Calculated properties

CsTlPb2Cl6 (R3) was studied in DFT-HSE06, where its volume equals 35.7 Å^3/atom.

Within DFT-HSE06, ordered Sn0.25Si0.75 (Pmmn, no. 59) (-2.25% biaxial strain in the (010) plane, other dimensions held) is found to have a calculated band-gap energy of 0.63 eV.

Mo2P3 (P-6m2, no. 187) (+0.75% biaxial strain in the (0001) plane) was studied in PET-MAD-S 1.6 (machine-learned potential) (remark: without LO-TO splitting), where its highest Γ-point phonon frequency equals 547 cm⁻¹.

Within r2SCAN-L, VGaRu2 (P4/mmm) is found to have an E_form of -0.40 eV per atom.

Zr2TiS6 (C2/m) was studied in r2SCAN+rVV10, where its lowest zone-center optical phonon frequency (negative if imaginary) equals 53.48 cm⁻¹.

Within DFT-r2SCAN, MgLaAuGa (F-43m) is found to have a Fermi velocity averaged over the Fermi surface of 7.061 10⁵ m/s.

Within DFT-HSE06, Sc3InB4 (Pmmm) is found to have a near-Fermi-level density of states (DOS, window half-width ≈ 0.2 eV) of 0.283 states/eV per atom, a G_VRH of 119.9 GPa, a Young's modulus (Voigt–Reuss–Hill average) of 277.5 GPa, a VRH Poisson's ratio of 0.157, a polycrystalline longitudinal sound velocity of 7.877 km/s and a shear sound speed (polycrystalline) of 5.023 km/s.

Within DFT-r2SCAN, Ti3Pd (I4/mmm) is found to have a ρλ figure of merit for c-axis transport of 18.02 10⁻¹⁶ Ω m².

InFeF6 (P-1) (-1.5% uniaxial strain along [11-20], other dimensions held) was studied in DFT-r2SCAN, where its frequency of the highest optical mode at Γ in the computed cell equals 610.7 cm⁻¹ and its largest local magnetic moment (spin contribution) equals 4.188 μB.

Within DFT-PBEsol, PbLiP (P4/nmm, no. 129) is found to have a volume of 19.9 Å^3/atom.

Within mBEEF, Si5C (I-4m2) is found to have a near-Fermi-level density of states (DOS, window half-width ≈ 0.2 eV) of 0.027 states/eV per atom.

Within DFT-HSE06, Ga3NiCu2Zr3 (P-62m, no. 189) is found to have an E_form of -0.57 eV per atom.

NiV3Hf2 (R-3m, no. 166) was studied in vdW-DF-cx, where its E_form equals -0.18 eV per atom.

Measurements on LaGaOS2 (Pbcm) find a band gap of 3.0 eV (diffuse reflectance). Within DFT-HSE06, LaGaOS2 (Pca21) is found to have a calculated band-gap energy of 3.59 eV.

Within DFT-HSE06, Zn2Cu2Ca (I4/mmm, no. 139) (remark: without LO-TO splitting) is found to have a highest Γ-point phonon frequency of 200 cm⁻¹.

L12 Cu3Ag was studied in HSEsol (remark: without LO-TO splitting), where its highest Γ-point phonon frequency equals 221 cm⁻¹.

Within B3LYP+SOC, HgLi2SiS2Se2 (C2, no. 5) is found to have a calculated minimum direct band gap of 2.701 eV.

Within PET-MAD-S 1.6 (machine-learned potential), LiScRhSb (F-43m) is found to have a B0 of 104 GPa.

Within MACE-MPA-0 (machine-learned potential), Pd3Eu2 (Immm, no. 71) is found to have a G_VRH of 24.91 GPa, a Young's modulus (Voigt–Reuss–Hill average) of 66.30 GPa, a VRH Poisson's ratio of 0.331, a polycrystalline longitudinal sound velocity of 3.321 km/s, a shear sound speed (polycrystalline) of 1.670 km/s and a θD from the mean sound velocity of 195.6 K.

Zr3MoIn2C2 (P3m1) was studied in DFT (LDA) (remark: doubtful: it includes the strain energy of another functional's geometry), where its E_form equals -0.61 eV per atom.

L10 PtV was studied in PBEsol+DMFT, where its largest long-lived d-shell local moment in the paramagnetic state equals 0.344 μB, its maximum equal-time d-shell moment equals 1.943 μB and its ratio of the quasiparticle effective mass to the band mass equals 1.396.

Within DFT-r2SCAN, TeSe3O (P1, no. 1) (-2% biaxial strain in the (010) plane) is found to have a volume of 27.0 Å^3/atom.

Within DFT-r2SCAN, Ga2Al3O8 (C2/m) (+2% biaxial strain in the (010) plane, other dimensions held) is found to have an average nearest-neighbor distance of 1.874 Å, a shortest Al–X distance (X in the first shell) of 1.880 Å and a largest Al–ligand distance in the first coordination shell of 1.977 Å.

Zn4NiRh2 (I4/mmm, no. 139) was studied in DFT-HSE06, where its lowest zone-center optical phonon frequency (negative if imaginary) equals 72.12 cm⁻¹.

Within RS-DDH, ZrKPO5 (C2/c, no. 15) is found to have a calculated minimum direct band gap of 6.921 eV.

GeSi5 (I-4m2, no. 119) (-3% uniaxial strain along [110], other dimensions held) was studied in DFT-PBEsol, where its strain energy per atom equals 8.909 meV per atom and its applied uniaxial stress (σ > 0 for tension) equals -4.643 GPa.

Within DFT-PBEsol, ordered YTlTe1.5S0.5 (Cm, no. 8) is found to have an electron effective mass of 0.73 mₑ.

Within BEEF-vdW, Zn3LaGe (I4mm, no. 107) is found to have an E_form of -0.47 eV per atom.

Within DFT-PBEsol, ZnY2BaSe5 (I4/mcm, no. 140) is found to have a lowest zone-center optical phonon frequency (negative if imaginary) of 57.13 cm⁻¹.

AlHg2AgTe4 (I-42m, no. 121) was studied in OFR2, where its volume equals 32.2 Å^3/atom.

Within SCAN+rVV10, NiTiSi4 (R-3m, no. 166) is found to have a volume of 14.4 Å^3/atom.

Within rVV10, SnNb3S7Se (P3m1, no. 156) is found to have a lowest zone-center optical phonon frequency (negative if imaginary) of -41.77 cm⁻¹.